beta-cristobalite SiO₂ in No. 122 by WC -> mean electron effective mass 0.56 m_e; vs experiment: SiO2 (amorphous): electron mass 0.5 m_e (film, tunnelling effective mass, thermally grown thin oxide, Fowler-Nordheim tunnelling)
rhombohedral Al₄C₃ by PBEsol -> lowest optical phonon at the zone centre (negative if imaginary) 167.6 cm⁻¹, mean electronic relative permittivity 8.105, long-wavelength refractive index (mean over directions) 2.847; vs experiment: refractive index 2.7 (at 589 nm, single value)
AlB2-type VB2 in P6/mmm by r²SCAN -> bulk modulus 296 GPa; vs experiment: bulk modulus 322 GPa
LaYNb₂O₈ in No. 5 by PBEsol -> volume 13 Å³/atom
B2PSb in R3m, +1% biaxial strain in the (0001) plane by MACE-MPA-0+D3(BJ) (machine-learned potential) -> volume 15 Å³/atom
Hf₂InC in No. 194, on the lattice of Ti2InC by PBEsol -> mean distance to the nearest neighbour 2.352 Å, mean distance from the Hf site to its 3 nearest neighbours 2.164 Å
ordered AlP₀.₅Sb₀.₅ in No. 115 by PBEsol (remark: doubtful) -> mean electron effective mass 0.20 m_e
NaInO₂ in No. 194, on the lattice of CuInO2 by SCAN (remark: doubtful) -> hole mass (harmonic mean over directions) 2.046 m_e
antifluorite Li₂O by PBEsol -> lattice constant a 4.586 Å, density 2.058 g/cm³, mean distance to the nearest neighbour 1.986 Å, mean distance from O to its 8 nearest neighbours 1.986 Å; vs experiment: a = 4.619 Å (antifluorite), density 2.013 g/cm³ (given as specific gravity)
MgGeN₂ in No. 166 by PBE+D3(BJ) -> volume 10 Å³/atom
rutile RuO₂, +1% biaxial strain in the (001) plane by PBEsol -> density of states within about 0.2 eV of the Fermi level 0.599 states/eV per atom, Drude plasma energy (mean over directions) 3.642 eV, Drude plasma energy (in the basal plane) 3.643 eV, Drude plasma energy (along c) 3.639 eV, resistivity times mean free path, ρλ (mean over directions) 11.51 10⁻¹⁶ Ω m², resistivity times mean free path, ρλ (in the basal plane) 11.76 10⁻¹⁶ Ω m²; vs experiment: RuO2 (P42/mnm): plasma energy 3.16 eV (in the basal plane, for light polarised along a, at 10 K and at room temperature, from optical reflectivity, on a single crystal); unstrained RuO2 (P42/mnm): plasma energy 5.22 eV (Drude term of Drude-Lorentz fit, bulk)
Au in No. 225, at 1.5 GPa by MS2 -> density of states within about 0.2 eV of the Fermi level 0.279 states/eV per atom, mean Fermi velocity 13.56 10⁵ m/s
fcc Ag by r²SCAN -> density of states within about 0.2 eV of the Fermi level 0.257 states/eV per atom, mean Fermi velocity 14.73 10⁵ m/s, Drude plasma energy (mean over directions) 9.343 eV, resistivity times mean free path, ρλ (mean over directions) 8.494 10⁻¹⁶ Ω m²; vs experiment: plasma energy 9 eV (approximate, Drude plasma energy)
antifluorite Li2S in Fm-3m by WC -> computed band gap 3.2 eV
L12 Ni₃Ge in No. 221 by r²SCAN (remark: doubtful: the average over energy may be far from the value at the Fermi level itself, and can even change the other way) -> density of states within about 0.2 eV of the Fermi level 0.583 states/eV per atom
rhombohedral perovskite LaAlO₃, at 3 GPa by HSE06@PBE -> computed smallest direct gap 5.925 eV; vs experiment: LaAlO3 (rhombohedral perovskite, R-3c) at ambient pressure: band gap 5.5 eV (single crystal, 300 K, VUV optical absorption)